DFT results

With DFT-r2SCAN, we obtain for a substitutional Sn impurity at the Si site (site 2 of 2) in Ca2AgSi3 (calcium silver silicide) [No. 69] (1 out of 12) a substitutional energy of 0.49 eV.
With HLE17, we obtain for a slab model of the (100) surface of Mg6AuGa intermetallic (~7 Å thick ({110} of the parent tetragonal lattice), outermost Mg replaced by Cd) a workfunction of 4.61 eV.
Calculations on a (110)-oriented surface of HfNbN2 (hafnium niobium nitride) [No. 57] (8.0 Å thick) with DFT-r2SCAN yield a DOS within ~0.2 eV of E_F of 0.458 states/eV per atom.
Calculations on the (001) surface of MgCd2SSe2 [Immm] (11.7 Å film) with HSEsol yield a calculated direct band gap of 0.969 eV.
With DFT-HSE06, we obtain for MgPbSSe [No. 10] a calculated maximum gap around the Fermi energy of 1.208 eV and a calculated HOMO-LUMO gap of 1.208 eV.
Calculations on the (11-20) surface of Mg4Ag3Sn [R-3m] (7.1 Å film) with DFT-HSE06 (remark: doubtful: it includes the strain energy of another functional's geometry) yield a γ_surf of 0.66 J/m^2.
Calculations on the (11-20) surface of Mo3RuCo2Si3 [P3m1] (3.9 Å film) with DFT-r2SCAN yield a γ_surf of 2.18 J/m^2.
With DD-RSH-CAM, we obtain for a neutral In vacancy defect (site 2 of 2) in ZnIn2TiO6 (zinc indium titanium oxide) [No. 146] (40-site supercell) a calculated HOMO-LUMO gap of 3.492 eV, a M_tot per cell of 3 μ_B and a maximum local spin moment of 0.803 μ_B.
Calculations on a substitutional Sb impurity at the Ta site in TaSn3S7Se [No. 156] (1 out of 4) with PET-OMat-S (machine-learned potential) (remark: doubtful: it includes the strain energy of another functional's geometry) yield a substitutional energy of 1.60 eV.
With PBEsol+SOC, we obtain for a (110)-oriented surface of B2 USb (13.0 Å thick) a γ_surf of 0.95 J/m^2.
Calculations on a (110)-oriented surface of Ti4CO [No. 109] (7.4 Å thick) with DFT (LDA) yield a DOS within ~0.2 eV of E_F of 1.291 states/eV per atom.
With DFT-HSE06, we obtain for Ti5CrN6 (titanium chromium nitride) [No. 12] (remark: not the ground state) a DOS within ~0.4 eV of E_F of 0.262 states/eV per atom, a spin polarisation in the vicinity of the Fermi level of -6.59 % and a maximum local spin moment of 2.420 μ_B.
Calculations on P [P-3m1] with DFT (LDA) yield a volume per atom of 17.8 Å^3/atom. In the lab, P (Cmce) shows a volume of 19.03 Å³/atom (293 K, diffraction).
With DFT-PBEsol, we obtain for Na4In3RhSe8 (sodium indium rhodium selenide) [No. 166] a formation energy from the elements of -0.76 eV atom⁻¹.
With DSH, we obtain for a substitutional Te impurity at the Br site (site 2 of 2) in K2SrSnBr6 (potassium strontium tin bromide) [No. 146] (8.33% Te-doped) a calculated maximum gap around the Fermi energy of 2.692 eV, a calculated HOMO-LUMO gap of 2.269 eV, a M_tot per cell of 1 μ_B and a maximum local spin moment of 0.288 μ_B.
Calculations on a (11-20)-oriented surface of Hf2CSn [No. 160] (9.9 Å thick) with SevenNet-0 (machine-learned potential) yield a γ_surf of 1.70 J/m^2.
Calculations on ordered Hf0.25Zr0.5Ti0.25SiO4 [No. 115] with DFT-PBEsol (remark: doubtful) yield an electron effective mass m* of 2.93 m_e.
With rev-vdW-DF2, we obtain for a neutral Zr vacancy defect in ZrSHCl [No. 160] (28-atom supercell, elemental reference states) a formation energy E_f of 6.14 eV.
Calculations on a (001)-oriented surface of CoCu2Al8 intermetallic [No. 12] (5.0 Å thick) with DFT-HSE06 yield a calculated E_gap of 0.00 eV.
With CAM-B3LYP, we obtain for a substitutional Lu impurity at the In site in WZ InAs (1 out of 18) a calculated maximum gap around the Fermi energy of 2.700 eV and a calculated HOMO-LUMO gap of 2.700 eV. Experimentally, InAs (wurtzite, P63mc) has a band gap of 0.48 eV (nanostructure, 10 K, polarized photocurrent spectroscopy).
With DFT-r2SCAN, we obtain for a (110)-oriented surface of Ti3IrO (titanium iridium oxide) [No. 63] (5.7 Å thick) a DOS within ~0.4 eV of E_F of 0.644 states/eV per atom.
Calculations on a (001)-oriented surface of Mn4Al3 intermetallic [No. 139] (10.4 Å thick) with DFT-PBEsol yield a DOS within ~0.2 eV of E_F of 0.983 states/eV per atom.
With DFT-HSE06, we obtain for BaSr5ZrO8 (barium strontium zirconium oxide) [No. 71] an E_mix (ref. Sr6ZrO8 and Ba6ZrO8, both Fm-3m) of 13.05 meV per atom.
With DFT-HSE06, we obtain for a (001)-oriented surface of IrPTe [No. 61] (6.1 Å thick) a γ_surf of 0.74 J/m^2.